| formula | symmetry | system | theory | remark | result | experimental value |
|---|---|---|---|---|---|---|
| K$_4$CuAlF$_8$ | C2/m, no. 12 | - | PBEsol | - | volume per atom 16 Å3/atom | - |
| In$_2$Al$_2$N$_3$As | Cm, no. 8 | [010] axis strained uniaxially by -2.4% | PBEsol | - | longest Al bond length in the first coordination shell 2.010 Å; average transverse strain 0.788 % | - |
| α-elemental iron | - | [110] axis strained uniaxially by +1.5% | LDA | - | DOS at E$_F$ 1.014 states/eV per atom; Fermi velocity averaged over the Fermi surface 4.220 10⁵ m/s; spin polarisation in the vicinity of the Fermi level 33.73 %; largest local spin magnetic moment μ$_{spin}$ 1.932 μB; uniaxial stress (tension positive) 4.576 GPa | unstrained Fe (Im-3m): ordered moment 2.2 μB (for Fe, polarized neutron diffraction) |
| InGaO$_3$ | R$\bar{3}$, no. 148 | at 8 GPa | HSE06@PBE | - | calculated smallest valence-to-conduction band gap at the same k-point 3.822 eV | InGaO3 (β-Ga2O3 type, C2/m) at ambient pressure: band gap 3.3 eV (approximate) |
| MgZnO2 | P3m1 | P3m1 order with 33% unlike pairs | MACE-MPA-0 (machine-learned potential) | - | volume per atom 12 Å3/atom | - |
| WCoPtNi | Pmmm | -0.8% biaxial strain in the (001) plane | PBEsol | - | calculated energy gap 0.0 eV | - |
| K$_2$TaNbO$_6$ | R3m, no. 160 | at 6 GPa | PBEsol | doubtful | m$_h$* (harmonic average over directions) 1.406 m_e | - |
| ZrTiS$_6$ | - | atomically thin sheet, ε$_{biax}$ = +3% in plane | HSE06 | - | calculated smallest valence-to-conduction band gap at the same k-point 1.642 eV | - |
| HfVTi2O8 | P2 | - | PBEsol | - | net magnetization 0.1 μB per atom | - |
| TaN (tantalum(III) nitride) | P$\bar{6}$2m, no. 189 | under biaxial strain of -1.5% in the (0001) plane | rVV10 | - | electronic density of states near the Fermi level (within about 0.2 eV) 0.089 states/eV per atom | - |
| SiGe$_2$N$_4$ | P2$_1$/m, no. 11 | under biaxial strain of +1% in the (001) plane | HSE06@PBE | - | calculated smallest valence-to-conduction band gap at the same k-point 4.408 eV | - |
| SnZrO$_3$ | P4mm, no. 99 | - | mBJ | - | calculated energy gap 2.1 eV | - |
| HgZnS$_2$ | P3m1, no. 156 | under biaxial strain of +1% in the (10$\bar{1}$0) plane | PBE | - | calculated smallest valence-to-conduction band gap at the same k-point 0.469 eV | - |
| TiO$_2$ (titanium(IV) oxide) | P3$_2$21, no. 154 | - | r2SCAN | - | volume per atom 20 Å3/atom | TiO2 (P42/mnm): volume 10.40 Å³/atom (diffraction) |
| Ni2CuSn | Fm-3m | - | MACE-MPA-0 (machine-learned potential) | - | Hill-averaged shear modulus G$_H$ 27.98 GPa; Young's modulus (Voigt–Reuss–Hill average) 79.10 GPa; elastic constant C$_{11}$ 153.3 GPa; elastic constant C$_{12}$ 152.3 GPa; elastic constant C$_{44}$ 90.66 GPa; ν$_{VRH}$ 0.414 | - |
| RuNiCu$_2$ | P4/mmm, no. 123 | at 6 GPa | revPBE | - | electronic density of states near the Fermi level (within about 0.2 eV) 1.262 states/eV per atom | - |
| NiAgCo2 | P4mm | - | SevenNet-0 (machine-learned potential) | - | heat of formation 0.2 eV/atom | - |
| Y$_2$Sc$_5$N$_7$ | R$\bar{3}$m, no. 166 | under biaxial strain of +3% in the (0001) plane | WC | - | electronic density of states near the Fermi level (within about 0.4 eV) 0.044 states/eV per atom | - |
| TiSnS$_4$ | - | atomically thin sheet | PW91 | - | ionization energy 6.5 eV | - |
| InGaTe$_2$ | P$\bar{6}$m2, no. 187 | - | PBE+D3(BJ) | - | heat of formation -0.3 eV/atom | - |
| LiCrO2 | C2/m | - | mBJ | - | net magnetization 0.0 μB per atom | - |
| In$_3$GaTe$_4$ | - | atomically thin sheet | PBE | - | ionization energy 5.4 eV | - |
| SnCdO2 | P4mm | - | LDA | - | calculated energy gap 0.5 eV | - |
| MoReS$_4$ | - | atomically thin sheet, ε$_{biax}$ = +1.5% in plane | MACE-MPA-0 (machine-learned potential) | - | strain energy 8.373 meV/atom; mean in-plane 2D stress (positive = tensile) 2.868 N/m | - |
| Ga$_4$AlP$_5$ | R3m, no. 160 | (0001) plane strained biaxially by -2.25%, remaining dimensions unchanged | LDA | - | m$_h$* (harmonic average over directions) 0.248 m_e; strain energy 15.21 meV/atom; avg. in-plane stress (+ = tension) -5.608 GPa | - |
| MnFeAl$_2$ | P4/mmm, no. 123 | - | PET-OMat-S (machine-learned potential) | without LO-TO splitting | top zone-centre optical mode 342 cm^-1 | - |
| Ge$_3$Si$_3$N$_8$ | Imm2, no. 44 | (001) plane strained biaxially by -2.25%, remaining dimensions unchanged | PBEsol | - | average nearest-neighbor distance 1.833 Å; smallest first-neighbour distance of germanium 1.833 Å; longest Ge bond length in the first coordination shell 1.992 Å | - |
| C (carbon) | R$\bar{3}$m, no. 166 | +1% [11$\bar{2}$0] uniaxial strain, lateral dimensions fixed | LDA | without LO-TO splitting | top zone-centre optical mode 1617 cm^-1 | unstrained C (diamond, Fd-3m): highest zone-centre phonon 1332 cm⁻¹ (single crystal, T2g, Raman) |
| rhombohedral Sb | R-3m | +0.5% uniaxial strain along [11-20] | PET-MAD-S 1.6 (machine-learned potential) | - | strain energy 0.125 meV/atom; uniaxial stress (tension positive) 0.264 GPa | - |
| Sc2AlGaO6 | R3 | +2.4% biaxial strain in the (0001) plane, other dimensions held | PBE | - | strain energy 16.88 meV/atom; avg. in-plane stress (+ = tension) 10.50 GPa | - |
| OsSbS | P2$_1$/c, no. 14 | - | HSE06 | - | calculated energy gap 1.9 eV | band gap 1.2 eV (powder, 300 K, handbook value) |
| WNi2Al | Fm-3m | - | PBEsol | - | electronic density of states near the Fermi level (within about 0.2 eV) 0.649 states/eV per atom; Fermi velocity averaged over the Fermi surface 3.906 10⁵ m/s | - |